SrCa3Zn8 (space group P3m1) | r2SCAN | interband ε2 (3 eV): 5.7 | interband ε2 (5 eV): 5.6
potassium hexafluorophosphate (space group #225) | r2SCAN | volume: 19.2 Å³/atom [experiment: KPF6 (Pa-3): volume 14.32 Å³/atom (diffraction)]
Lu$_3$Pt (space group #62) | r2SCAN | formation energy: -0.77 eV/atom
Sr$_6$YFe(BO$_3$)$_6$ (space group #148) | r²SCAN+U | site moments (Fe): 4.05 μB